Computed values

Sc2RuMg (P4/mmm), at 1.5 GPa
functional: MS-B86bl
volume per atom: 20.2 Å3/atom

TiTaCo2Si2 (Amm2), -1.2% (010) biaxial strain
functional: PET-OMat-S (machine-learned potential)
volume per atom: 13.2 Å3/atom

YNbO4 (yttrium orthoniobate) (P2/c)
functional: HSEsol+SOC
volume per atom: 11.8 Å3/atom
expt.: YNbO4 (C2/c): volume = 12.36 Å³/atom (diffraction)

ordered Mg0.75Zn0.25O (Pm-3m), -1.5% strain applied along the [111] axis
functional: WC
volume per atom: 9.5 Å3/atom